GaAlAsSb (R3m) | PET-OMAD-S (machine-learned potential) | elastic constant C44: 28.02 GPa | Poisson's ratio from the Hill-averaged bulk and shear moduli: 0.266 | Vickers hardness (empirical model): 4.561 GPa | speed of sound (longitudinal, polycrystalline): 4.488 km/s | polycrystalline shear wave velocity: 2.536 km/s | elastic Debye temperature θ_D: 283.7 K
WHfO4 (Cmmm), +2.4% biaxial strain in the (001) plane | GGA-PBE | density of electronic states g(E) within roughly 0.2 eV on either side of the Fermi level: 0.710 states/eV per atom | strain energy: 12.12 meV atom⁻¹ | average in-plane stress (tensile positive): 7.119 GPa
Cr2TeO6 (P42/mnm) | HSE (remark: not the ground state) | largest atomic spin magnetic moment: 2.895 Bohr magnetons [experimental value: ordered moment = 2.5 μB (tetragonal, for Cr, neutron diffraction)]
hexagonal lanthanum sesquioxide | GGA-PBEsol | calculated density: 6.788 g/cm³ | avg. NN distance r_NN: 2.418 Å | unit cell dimension a: 3.904 Å | cell length c: 6.037 Å | ⟨d⟩ from the La site to its 7 NNs: 2.508 Å [experimental value: density = 6.58 g/cm³, a = 3.937, c = 6.13 Å (hexagonal)]
lithium iodate (No. 173), under biaxial strain of -2% in the (0001) plane | PW91 | mean atomic volume: 13 A^3/atom [experimental value: unstrained LiIO3 (P63): volume = 13.44 Å³/atom (diffraction)]
Pt2Al3 (No. 164) | GGA-PBE | density of electronic states g(E) within roughly 0.2 eV on either side of the Fermi level: 0.176 states/eV per atom
ordered AlP0.875As0.125 (No. 146) | MACE-MPA-0 (machine-learned potential) | G_VRH: 39.81 GPa | Hill Young's modulus E_H: 102.6 GPa | elastic constant C11: 137.2 GPa | elastic constant C12: 55.83 GPa | elastic constant C13: 53.33 GPa | elastic constant C33: 129.1 GPa
monoclinic tungsten diphosphide, +1.2% [001] uniaxial strain | r²SCAN | mean atomic volume: 15 A^3/atom [experimental value: unstrained WP2 (C2/m): volume = 14.60 Å³/atom (diffraction)]
TiVO4 (I-4m2), +3.6% uniaxial strain along [001] | GGA-PBEsol | computed electronic band gap: 0.0 eV
InSbTe2 (No. 140) | GGA-PBEsol (remark: doubtful) | density of electronic states g(E) within roughly 0.2 eV on either side of the Fermi level: 0.361 states/eV per atom
PdPb2 (No. 140), +1.5% [001] uniaxial strain | r²SCAN | unit cell dimension a: 6.906 Å | cell length c: 5.995 Å | calculated density: 12.10 g/cm³ | avg. NN distance r_NN: 2.986 Å | shortest Pb–X distance (X in the first shell): 2.986 Å | longest Pb bond length in the first coordination shell: 3.757 Å [experimental value: unstrained PdPb2 (CuAl2 type, I4/mcm): a = 6.849, c = 5.833 Å (X-ray diffraction)]
MgZnSn2Sb4 (No. 82) | GGA-PBEsol | calculated density: 5.165 g/cm³ | avg. NN distance r_NN: 2.705 Å | unit cell dimension a: 6.391 Å | cell length c: 12.82 Å | ⟨d⟩ from the Sn site to its 4 NNs: 2.829 Å
Pb4S2SeTe (No. 65) | PET-OMat-S (machine-learned potential) | bulk modulus B: 47 GPa
Pd5CdAs (No. 123), -0.75% [001] uniaxial strain | MACE-MPA-0 (machine-learned potential) | strain energy: 0.339 meV atom⁻¹ | applied uniaxial stress (σ > 0 for tension): -0.861 GPa
WTeSe, isolated sheet | GGA-PBEsol | unit cell dimension a: 3.334 Å | b lattice parameter: 6.053 Å | avg. NN distance r_NN: 2.604 Å | thickness between the outermost atoms: 3.961 Å
KScZr2O6 (No. 123) | MACE-MPA-0 (machine-learned potential) | mean atomic volume: 14 A^3/atom
ordered Sn0.5Si0.5C (No. 115), at the lattice parameters of GeSiC2 | B3LYP | computed electronic band gap: 2.6 eV
lithium gallium disulfide (No. 164), under biaxial strain of -3% in the (0001) plane | GGA-PBEsol | unit cell dimension a: 3.410 Å | cell length c: 6.099 Å | calculated density: 3.807 g/cm³ | avg. NN distance r_NN: 2.456 Å | shortest S–X distance (X in the first shell): 2.420 Å | longest S bond length in the first coordination shell: 2.563 Å [experimental value: unstrained LiGaS2 (Pna21): density = 2.94 g/cm³ (calculated X-ray density)]
WTi4C5 (R-3m), +3.6% uniaxial strain along [0001], other dimensions held | GGA-PBE | avg. NN distance r_NN: 2.186 Å | shortest Ti–X distance (X in the first shell): 2.177 Å | longest Ti bond length in the first coordination shell: 2.218 Å
HfTa2 (No. 227) | revPBE | computed electronic band gap: 0.0 eV
GeSi2O6 (No. 21) | r²SCAN | computed electronic band gap: 5.3 eV
La2RuAlO6 (No. 123), P = 3 GPa | GGA-PBEsol | total magnetic moment per atom: 0.0 μB/atom
Cs4PbCTe (R3m) | HSEsol | computed lowest direct band-gap energy E_dir: 1.792 eV
Sn3GeSi2N8 (No. 5), +0.8% [010] uniaxial strain | WC | hole conductivity effective mass (directional harmonic mean): 1.502 m_e
CuCo2Ni (No. 25) | GGA-PBE | unit cell dimension a: 2.503 Å | b lattice parameter: 4.130 Å | cell length c: 4.317 Å | calculated density: 8.935 g/cm³ | avg. NN distance r_NN: 2.484 Å | shortest Ni–X distance (X in the first shell): 2.492 Å
AgPbAs (P42/mmc) | revPBE | density of electronic states g(E) within roughly 0.2 eV on either side of the Fermi level: 0.251 states/eV per atom
Ba2BiTaO6 (C2/m) | HSE06@PBE | computed lowest direct band-gap energy E_dir: 3.742 eV [experimental value: Ba2BiTaO6 (R-3): band gap = 3.2 eV (film, 40 nm, optical absorption)]
AgAuCuBi (No. 156) | DFT-LDA (remark: doubtful: it includes the strain energy of another functional's geometry) | E_f: 0.3 eV/atom
LiYNCl (No. 160) | PBE+D3(BJ) | lowest ω_opt(Γ) (< 0 if imaginary): 124.6 cm-1
hexagonal dilithium peroxide (No. 194) | GGA-PBEsol | mean atomic volume: 8 A^3/atom [experimental value: volume = 8.37 Å³/atom (diffraction)]
CaGdCuO4 (No. 107) | GGA-PBEsol | total magnetic moment per atom: 1.0 μB/atom
Tl3BiCl6 (No. 225) | MACE-MPA-0+D3(BJ) (machine-learned potential) | E_f: -1.1 eV/atom